Computed values

compound	symmetry	case	experiment	method	remark	result
ScMo2Fe9	R-3m	V_Mo×, relative to the pure elements, supercell of 36 atoms	-	SevenNet-l3i5 (machine-learned potential)	-	defect formation energy 2.47 eV
MgRhCuSn	F-43m	-	-	r²SCAN	-	mean density of states in a window of roughly ±0.2 eV centred on EF 0.386 states/eV per atom; mean carrier speed at the Fermi energy 8.405 10⁵ m/s
Hf5Fe4Cu	P4/mmm	(101) slab, film thickness 9.1 Å	-	r²SCAN	doubtful: the cells may be in different spin or electronic states, so their differences needn't come from the stated change	E_surf 2.85 J m-2
CrAsTe	P213	(001) slab, film thickness 12.5 Å	-	LDA	-	computed band-gap energy 0.17 eV
Co2Al2Si	P-3m1	Pb_Al, 1 out of 12	-	LDA	doubtful: it includes the strain energy of another functional's geometry	substitution energy 2.17 eV
Y3PdAl5	P-62m	-	-	r²SCAN	-	computed band-gap energy 0.00 eV
MoW2O8	Amm2	vanadium substituting for W (7-fold site), 1 out of 6	-	AM05+U	-	mean density of states in a window of roughly ±0.4 eV centred on EF 0.226 states/eV per atom
pyrite-type PtN2	-	Cd_Pt, 1 out of 16	-	r²SCAN	-	substitution energy 2.55 eV
Pt2In3	P-3m1	-	-	v2-sregTM	-	mean density of states in a window of roughly ±0.4 eV centred on EF 0.244 states/eV per atom
Sc2CoAs	Amm2	-	-	PBEsol+DMFT	-	largest local d moment surviving at long times in the paramagnet 0.262 Bohr magnetons; largest instantaneous d-shell magnetic moment 1.443 Bohr magnetons; quasiparticle mass enhancement 1.348
TiTa2NbMo4	R-3m	-	-	LDA	-	mean density of states in a window of roughly ±0.2 eV centred on EF 0.946 states/eV per atom
Ni5Al	P-62m	(10-10) slab, film thickness 7.4 Å	-	HISS	-	mean density of states in a window of roughly ±0.2 eV centred on EF 0.208 states/eV per atom; electron spin polarization in an energy window around EF 19.14 %; largest on-site spin moment 0.946 Bohr magnetons
MgGa	P-1	-	-	GGA-PBEsol	-	unit-cell parameter a 5.499 Å; b 7.865 Å; cell parameter along the c axis 7.954 Å; density 4.123 g/cm^3; average distance from each atom to its closest neighbor 2.708 Å; minimum distance between any two atoms 2.615 Å
CuTeSeCl	P21/c	two-dimensional crystal, 2 ML	-	rVV10	-	hole effective mass mh* harmonically averaged over directions 0.893 m_0
BaPt2In	R-3m	-	-	SevenNet-0 (machine-learned potential)	-	G_Hill 23.12 GPa; VRH Young's modulus 62.47 GPa; stiffness matrix element C11 125.2 GPa; stiffness matrix element C12 65.84 GPa; stiffness matrix element C13 36.97 GPa; stiffness matrix element C33 107.0 GPa
KTaO3	C2/m	Ge substituting for Ta, 1 in 6	-	HSE06	-	unit-cell parameter a 10.51 Å; b 3.815 Å; cell parameter along the c axis 7.557 Å; ⟨d⟩ from the doped site to its 6 NNs 1.907 Å; atomic volume change ΔΩ/Ω0 -1.764 %
Pd6Ge2As	P31m	-	-	r2SCAN+rVV10	-	mean density of states in a window of roughly ±0.4 eV centred on EF 0.245 states/eV per atom
Ag2Cu3	-	(101) film, about 8 Å thick, with Ir for the outermost Ag	-	GGA-PBEsol	-	electron work function 4.96 eV
Cd2HgS3	Cmc21	(100) surface, 12.4 Å film	-	PET-OMAD-S (machine-learned potential)	-	E_surf 0.36 J m-2
irarsite (IrAsS)	P213	-	-	GGA-PBEsol	-	G_Hill 119.1 GPa; VRH Young's modulus 295.6 GPa; stiffness matrix element C11 404.2 GPa; stiffness matrix element C12 83.43 GPa; stiffness matrix element C44 97.38 GPa; ν_VRH 0.241
AlBAs2	P-4m2	(100) slab, film thickness 12.8 Å	-	r²SCAN	-	VBM depth below vacuum 4.83 eV
orthorhombic perovskite ScAlO3	-	Ge_Al, dopant: Ge, 12.5%	-	BEEF-vdW	-	computed maximum bandgap in the neighbourhood of the Fermi energy 3.391 eV; computed E_gap (HOMO-LUMO) 0.185 eV
Mn2Al	I4/mmm	(110) slab, film thickness 9.7 Å	-	HSE06	-	electron work function 4.81 eV
delafossite AgAlO2	R-3m	H_O, 1 out of 14	undoped AgAlO2 (R-3m): optical gap 3.6 eV (powder, diffuse reflectance)	vdW-DF2	-	computed maximum bandgap in the neighbourhood of the Fermi energy 1.773 eV; computed E_gap (HOMO-LUMO) 0.000 eV